Calculated properties

Task: estimate the r2SCAN result for MnFe$_2$Co$_4$Pt$_2$ in P3m1, #156 (-1% biaxial strain parallel to (0001)).
Answer: net magnetic moment μ 1.88 μ_B/atom

Task: estimate the WC result for Zr$_5$Cr in Cmmm, #65.
Answer: net magnetic moment μ 0.30 μ_B/atom

Q: What does HSE06 give for B20 chromium monogermanide (+1.5% axial strain in the [111] direction)?
A: The net magnetic moment μ is 1.79 μ_B/atom.

Q: What does r2SCAN give for Cr$_6$In$_6$P$_2$N in C2/m, #12?
A: The net magnetic moment μ is 1.18 μ_B/atom.

Task: estimate the LDA+SOC result for V$_3$NbFe$_2$ in P4/mmm, #123.
Answer: net magnetic moment μ 0.18 μ_B/atom

Task: estimate the PBEsol+SOC result for L10 FePt in P4/mmm.
Answer: net magnetic moment μ 1.59 μ_B/atom
As measured, FePt (P4/mmm) has a net moment of 1.7 μB/atom.

Q: What does r2SCAN give for Mo$_4$IrCoSi$_2$ in P$\bar{4}$m2, #115?
A: The net magnetic moment μ is 0.20 μ_B/atom.

Task: estimate the BLYP+SOC result for CoRu$_2$Ag in P4/mmm, #123 (fixed CoRu$_2$Cu cell) (remark: doubtful).
Answer: net magnetic moment μ 0.15 μ_B/atom

Task: estimate the PBEsol result for Pt$_4$NiAg in P4/mmm, #123 (↑↓↑↓ spin stacking of (001) planes).
Answer: net magnetic moment μ 0.00 μ_B/atom

Task: estimate the OFR2 result for VPtS$_2$Se$_2$ in Pm, #6.
Answer: net magnetic moment μ 0.17 μ_B/atom

Q: What does PBEsol give for Fe8GaN4 in I4/m?
A: The net magnetic moment μ is 0.44 μ_B/atom.

Q: What does LDA give for Sc$_2$FeCo$_3$ in R$\bar{3}$m, #166?
A: The net magnetic moment μ is 0.34 μ_B/atom.